DFT results

Ca2Pd3In (R-3m, No. 166) by r2SCAN+D3(BJ)-ATM -> computed band gap 0.00 eV
LaPtAs (I4_1md, No. 109), under biaxial strain of +1.5% in the (110) plane by GGA-PBEsol -> computed band gap 0.00 eV
Pt3Cu2 (P-3m1, No. 164) by HSE06 hybrid DFT -> computed band gap 0.00 eV
SrPd2SiSb (I4mm, No. 107) by r2SCAN+SOC -> computed band gap 0.00 eV
3R-WS2 (R3m, No. 160) by r2SCAN0 -> computed band gap 2.33 eV; vs lab value: optical gap = 2.07 eV (3R)
LaSF (P-6m2, No. 187) by SCAN -> computed band gap 2.04 eV; vs lab value: LaSF (P4/nmm): band gap = 2.71 eV (powder, diffuse reflectance)
CVMo (P2/m, No. 10) by HSEsol -> computed band gap 0.00 eV; vs lab value: CVMo (hexagonal): band gap = 0 eV (a metal, no gap)
Rb2ZrCl2I4 (C2/m, No. 12) by HSE06 hybrid DFT -> computed band gap 2.93 eV
MgYCuP2 (P3m1, No. 156) by HSE06 hybrid DFT -> computed band gap 0.77 eV
SrMg5Pd2 (Immm) by HSE06 hybrid DFT -> computed band gap 0.00 eV
Hf2ZrS2Se4 (P3m1) by PBEsol+SOC -> computed band gap 0.17 eV
NaClF2 (P6_3/mmc, No. 194) by TPSS -> computed band gap 2.75 eV
γ-Si3N4, uniaxial [111] strain of +4.5%, laterally clamped by r2SCAN meta-GGA -> computed band gap 3.52 eV; vs lab value: unstrained Si3N4 (Fd-3m): band gap = 4.85 eV (powder, soft X-ray emission and absorption)
La2O3 (Pbcn, No. 60) by r2SCAN+D3(BJ)+SOC -> computed band gap 4.40 eV; vs lab value: La2O3 (P-3m1): band gap = 6.0 eV (approximate)
Au5Ag (Cmmm, No. 65), +0.5% axial strain in the [010] direction by r2SCAN meta-GGA -> computed band gap 0.00 eV
1T-MnSe2 (P-3m1, No. 164), under biaxial strain of +0.75% in the (0001) plane by r2SCAN+rVV10+SOC -> computed band gap 0.00 eV
Ba2Rh2Zn (Immm, No. 71) by HSE06 hybrid DFT -> computed band gap 0.00 eV
KScO2 (P6_3/mmc, No. 194) by HISS+SOC -> computed band gap 6.34 eV
AgBO2 (C2/c, No. 15) by PBEsol0 -> computed band gap 3.91 eV
Tl2SrPbBr6 (R3, No. 146) by r2SCAN+rVV10 -> computed band gap 3.70 eV
rocksalt ScN (Fm-3m, No. 225), under biaxial strain of +1.5% in the (110) plane by HSE06 hybrid DFT -> computed band gap 0.87 eV; vs lab value: unstrained ScN (Fm-3m): band gap = 0.9 eV
RbCdYBr5Cl (P1, No. 1), -1% axial strain in the [001] direction by HSE06 hybrid DFT -> computed band gap 4.65 eV
Na2LiRhH6 (P-3m1, No. 164) by r2SCAN meta-GGA -> computed band gap 3.32 eV
ZrCuNi3Ga (R3m) by DFT-LDA -> computed band gap 0.00 eV
Na2MgC2O6 (R-3m, No. 166) by HSE06 hybrid DFT -> computed band gap 5.52 eV
TiCd2 (P4/nmm), on the lattice of TiAg2 by HSE06 hybrid DFT -> computed band gap 0.00 eV
ordered Sc0.5Al0.5N (P3m1, No. 156), under an applied pressure of 5 GPa by DFT-LDA -> computed band gap 3.13 eV
ZrPdGe (P-6m2, No. 187) by GGA-PBEsol -> computed band gap 0.00 eV
Mg2HgZn2Te5 (R3m) by HSE06 hybrid DFT -> computed band gap 1.47 eV
CaGa2B2O7 (R32), at 2 GPa by HSE06 hybrid DFT -> computed band gap 5.86 eV
RbBTiO4 (F-43m, No. 216) by HSE06 hybrid DFT -> computed band gap 5.69 eV
AuLi2Zn (F-43m) by HSEsol -> computed band gap 0.00 eV